Computed values

Compound  Space group  System  experiment  Theory  Remark  Result
germanium arsenide  -  Al_Ge center (site 3 of 3) in a sheet, 16.7% Al  -  r2SCAN+rVV10  -  electron work function 5.65 eV
HfZrSiGeO₈  I-4  -  -  DFT (r2SCAN)  doubtful: it includes the strain energy of another functional's geometry  energy of mixing ΔE_mix (reference states: HfZrGe₂O₈ and HfZrSi₂O₈, both in space group I-4) 4.554 meV/atom
MnCoGe2  P6/mmm  -  -  DFT (PBEsol)  -  cell parameter a 4.960 Å; lattice parameter c 7.821 Å
half-Heusler YNiBi  F-43m  (110) surface, 9.0 Å film  -  hybrid DFT (HSE06)  -  computed Eg^dir 0.314 eV
CuAu-ordered InGaP₂  -  neutral P_Ga center, 32-atom cell  -  DFT (PBE)  -  mean radial displacement of the defect's first coordination shell (positive outward) 0.020 Å; max. displacement of host atoms 0.042 Å
o-zirconium ruthenium phosphide  -  (001) surface, 3.6 Å film  -  DFT (PBE)  -  mean density of states in a window of roughly ±0.2 eV centred on EF 0.666 states/eV per atom
PtNi₂  Immm  (100) surface, 5.3 Å film  -  DFT (PBE)  -  ⟨dNN⟩ 2.499 Å; height difference between the highest and lowest nuclei in the film 3.774 Å; shortest nearest-neighbor distance 2.490 Å
C54 titanium disilicide  Fddd  (010) surface, 6.1 Å film  TiSi2 (Fddd): work function 4 eV  DFT (LDA)  -  electron work function 4.92 eV
PbSnSe₂  R-3m  (11-20) surface, 8.7 Å film  -  DFT (r2SCAN)  -  ionization potential (IP) 4.69 eV
Ni₂CuAg₃  Amm2  -  -  DFT (PBEsol)  -  formation energy 0.18 eV/atom
CuAu₃Ag₂Sn₂  Pn-3m  -  -  optB88-vdW  -  mean density of states in a window of roughly ±0.4 eV centred on EF 0.236 states/eV per atom
Zn₃InAlO₆  R3m  neutral V_Zn center (site 2 of 3), 33-atom cell  -  DFT (PBEsol)  -  M_tot per cell 1.988 μB; largest on-site spin moment 0.361 μB
Sr₂HfSiO₆  Fm-3m  (110) surface, 8.2 Å film  -  DFT (r2SCAN)  -  surface energy 2.60 J m-2
Na₄MgTe₂Cl₂  I4/mmm  -  -  DFT (r2SCAN)  -  formation energy -1.39 eV/atom
yttrium hexaboride  Pm-3m  (111) surface, 9.5 Å film  YB6 (Pm-3m): work function 2.22 eV (extrapolated to 0 K; increases linearly with temperature, thermionic emission)  DFT (r2SCAN)  -  electron work function 4.33 eV
Nb₄CoP  P4/mcc  -  a = 6.118, c = 4.996 Å (diffraction)  DFT (PBE)  -  cell parameter a 6.133 Å; lattice parameter c 5.012 Å